Mg₂Ag₂Zn (#12) | r²SCAN | unscreened plasma energy of free electrons: 7.67 eV | least unscreened plasma energy over polarisations: 7.11 eV | lowest plasmon: 9.79 eV | plasmonic quality −ε1/ε2 at 633 nm: 0.54 | sunlight absorbed by an opaque piece: 23 % | daylight through a 10 nm film: 19 %
TlAlSnTe₃ (#63) | r2SCAN+rVV10 | calculated least direct gap with spin-orbit coupling: 0.44 eV
brownmillerite La₂Co₂O₅ | r2SCAN+U | electron mass (along a): 0.94 m_e | electron mass (along c): 0.97 m_e | electron mass (along b): 1.1 m_e
C14H14O2S2 (P-1) | HSE | calculated band gap: 3.74 eV
Sr₁₀Ca (#12) | r²SCAN | nearest neighbours (Sr–Sr): 4.21 Å | nearest neighbours (Sr–Ca): 4.22 Å
K₂CaPu₃O₁₂ (#12) | r²SCAN | calculated least direct gap: 1.14 eV | calculated band gap with spin-orbit coupling: 0.85 eV
SiC₃H₉Cl (#11) | r2SCAN+rVV10 | volume: 10.8 Å³/atom; vs lab value: volume = 11.72 Å³/atom (157 K, diffraction)
BaAl2TiO6 (C2/c) | r²SCAN | elastic constant (C46): 28.6 GPa
MoIr₃Al₂ (#123) | r²SCAN (remark: metallic, and in good metals electrons carry most of the heat) | bulk over shear modulus: 1.68 | longitudinal sound speed: 5.87 km/s | transverse sound speed: 3.38 km/s | mean sound speed: 3.76 km/s | Debye temperature: 466 K | minimum lattice thermal conductivity: 1.2 W/(m K)
Ba₄AlBi₄ (#137) | r2SCAN+rVV10 | nearest neighbours (Al–Bi): 2.79 Å | nearest neighbours (Ba–Al): 3.46 Å
LaCu₃Ti₄O₁₂ (#204) | r2SCAN+U | site moments (Cu): 0.50 μB | site moments (O): 0.05 μB
Pd₃Au (#44) | r²SCAN | unscreened plasma energy of free electrons: 5.21 eV | least unscreened plasma energy over polarisations: 4.69 eV | lowest plasmon: 23.22 eV | plasmonic quality −ε1/ε2 at 633 nm: 0.50 | sunlight absorbed by an opaque piece: 31 % | daylight through a 10 nm film: 25 %
FeSO₃·3H₂O (#14) | r2SCAN+U+rVV10 | bulk over shear modulus: 2.09 | longitudinal sound speed: 5.05 km/s | transverse sound speed: 2.73 km/s | mean sound speed: 3.05 km/s | Debye temperature: 437 K | minimum lattice thermal conductivity: 1.4 W/(m K)
Ba₆AuN₃ (#11) | r2SCAN+rVV10 | states at the Fermi level per eV per atom of its element (Ba 5d): 0.32 | states at the Fermi level per eV per atom of its element (Au 5d): 0.013 | states at the Fermi level per eV per atom of its element (N 2p): 0.11
Hf₆WBi₂ (#189) | r²SCAN | mean Bader basin volume (Hf): 18.3 Å³ | mean Bader basin volume (W): 27.9 Å³ | mean Bader basin volume (Bi): 31.9 Å³
Sr2IrInN (P4/mmm) | r²SCAN | resistivity times mean free path along worst axis: 15.0 ×10⁻¹⁶ Ω m²